Computed values

formula & symmetry & system & functional & remark & result & experiment \\
\hline
Ca$_2$SrBa$_9$ & P4/mmm & neutral barium monovacancy (next to 4 Ba and 4 Ca), 24-atom supercell & WC & - & density of electronic states g(E) within roughly 0.4 eV on either side of the Fermi level 1.200 states/eV per atom & - \\
ordered Zr$_{0.25}$Ti$_{0.75}$Se$_2$ & - & neutral titanium monovacancy in a sheet, 36-atom supercell & DFT (r2SCAN) & doubtful: the moment doesn't fit the electron count, so bands are partly filled on this k-mesh & net magnetic moment of the simulation cell (spin only) 1.5 μB; maximum local spin moment 0.400 μB & - \\
NbGe$_2$ (niobium digermanide) & P3$_2$12 & substitutional bismuth on the germanium site, sublattice concentration 1/18 & DFT-PBEsol & - & substitution energy 1.8 eV & - \\
In$_2$BaAs$_2$ & P2/m & - & DFT (r2SCAN) & - & cell length a 10.37 Å; unit cell dimension b 4.335 Å; length of lattice vector c 13.45 Å & a = 10.275, b = 4.301, c = 13.332 Å (monoclinic EuGa2P2 type, single crystal, 200 K, single-crystal X-ray diffraction, on the paper's own axes) \\
Hf$_2$Si (dihafnium silicide) & I4/mcm & substitutional indium on the silicon site, sublattice concentration 1/8 & r2SCAN+SOC & - & density of electronic states g(E) within roughly 0.4 eV on either side of the Fermi level 0.474 states/eV per atom & - \\
NbSiSe & P4/nmm & substitutional arsenic on the silicon site, sublattice concentration 1/8 & r2SCAN+D3(BJ) & - & density of electronic states g(E) within roughly 0.4 eV on either side of the Fermi level 0.394 states/eV per atom & - \\
Ti6Co7 & R-3m & (10-11) surface, 12.1 Å film & DFT-PBEsol & - & specific surface energy 2.8 J/m² & - \\
Ti3Mo2Al & P4/mmm & - & vdW-DF3-opt1 & - & density of electronic states g(E) within roughly 0.4 eV on either side of the Fermi level 1.042 states/eV per atom & - \\